First-principles data

Fe2O3 (space group Cmc21) / HSE / cell volume per atom: 16 Å^3/atom; vs experiment: Fe2O3 (R-3c): volume 10.06 Å³/atom (diffraction)
Mn2Ni5Ga (space group I4/mmm) / r²SCAN / cell volume per atom: 11 Å^3/atom
HfNbNi2 (space group P4/nmm) / r²SCAN / cell volume per atom: 15 Å^3/atom
Lu3Fe6Ge2SiC3 (space group Cmcm) / r²SCAN / cell volume per atom: 13 Å^3/atom
Cu4SnTe4 (space group I4/mmm) / r2SCAN+rVV10 / cell volume per atom: 21 Å^3/atom
Fe4SiAs3 (space group P63/mmc) / r²SCAN / cell volume per atom: 14 Å^3/atom
Mg2CaAs2 (space group P-3m1) / HSE / cell volume per atom: 23 Å^3/atom; vs experiment: volume 23.26 Å³/atom (diffraction)
RuCaSiSe5 (space group P21) / r²SCAN / cell volume per atom: 24 Å^3/atom
Ta2SbO7 (space group Cc) / r2SCAN+rVV10 / cell volume per atom: 12 Å^3/atom
VK2O2S (space group Cmcm) / r2SCAN+rVV10 / cell volume per atom: 18 Å^3/atom
Al4As2Se3 (space group Pnma) / r2SCAN+rVV10 / cell volume per atom: 23 Å^3/atom
BaS2 (space group C2/c) / HSEsol / cell volume per atom: 29 Å^3/atom; vs experiment: volume 29.04 Å³/atom (diffraction)
Be2ZnSi3N6 (space group C2) / r²SCAN / cell volume per atom: 9 Å^3/atom
CuFe2O4 (space group P4122) / r2SCAN+U / cell volume per atom: 11 Å^3/atom
SnMn6 (space group C2/m) / r²SCAN / cell volume per atom: 16 Å^3/atom
Sc4Ge2As9 (space group P-3m1) / r2SCAN+rVV10 / cell volume per atom: 21 Å^3/atom
KCN (space group C2/m) / r²SCAN / cell volume per atom: 22 Å^3/atom
FeLiGeO4 (space group C2221) / r2SCAN+U / cell volume per atom: 13 Å^3/atom
CdMn3N (space group Pm-3m) / r²SCAN / cell volume per atom: 13 Å^3/atom
MoTa2O7 (space group P21/c) / r²SCAN / cell volume per atom: 12 Å^3/atom
V4O5 (space group I4/m) / r²SCAN / cell volume per atom: 10 Å^3/atom
Zr3TiN5 (space group C2/m) / r²SCAN / cell volume per atom: 12 Å^3/atom
Bi2SiS5 (space group P-1) / r2SCAN+rVV10 / cell volume per atom: 26 Å^3/atom
SrSn2As2 (space group R-3m) / r²SCAN / cell volume per atom: 28 Å^3/atom; vs experiment: volume 27.27 Å³/atom (diffraction)